{"formula": "Mo3SnS8 (molybdenum tin sulfide)", "sg": "P-6m2, hexagonal", "xc": "rev-vdW-DF2", "formation enthalpy [eV per atom]": -0.75}
{"formula": "Na2CoAlO4 (sodium cobalt aluminum oxide)", "sg": "C2/m, monoclinic", "xc": "r2SCAN", "remark": "doubtful: it includes the strain energy of another functional's geometry", "formation enthalpy [eV per atom]": -2.16}
{"formula": "NbSnSe2Te2", "sg": "P2/m", "case": "sheet, 1 layer", "xc": "rev-vdW-DF2", "formation enthalpy [eV per atom]": -0.28}
{"formula": "ferroelectric LiNbO3", "sg": "R3c", "xc": "PBE", "formation enthalpy [eV per atom]": -2.62, "measured": "formation enthalpy -1342 kJ/mol (rhombohedral, powder, 298 K, oxide melt solution calorimetry with thermochemical cycle)"}